Calculated properties

Crystal & Symmetry & Case & Theory & Remark & Calculated band gap E$_{g}$ [eV] & experimental value \\
\hline
wurtzite gallium monophosphide & - & external pressure of 2 GPa & TASK & - & 2.27 & GaP (wurtzite, P63mc): band gap = 2.13 eV (nanostructure, 4 K) \\
hafnium diantimonide & P4/nmm, tetragonal & strained +2.25% in shear between [110] and [001] & PBEsol & - & 0.00 & - \\
Al$_{4}$PAs$_{2}$Sb & P$\bar{4}$2m, tetragonal & +2.4% [110] uniaxial strain & HSE06 & - & 1.18 & - \\
Hf$_{3}$PtS$_{3}$Se$_{5}$ & P3m1, trigonal & - & B3LYP & - & 1.14 & - \\
CaSn$_{2}$Pb$_{2}$S$_{5}$ & Imm2, orthorhombic & - & PBEsol & - & 0.21 & - \\
RbK4CuO2Te & P4/mmm & - & HSE06 & - & 2.49 & - \\
TeS2 & R-3m & -3% biaxial strain in the (0001) plane, other dimensions held & DD-PBE0 & doubtful: the step to a band edge, which was taken from another method's bands, may not hold here & 0.92 & - \\
AuSI & P$\bar{1}$, triclinic & - & optB86b-vdW & - & 0.30 & - \\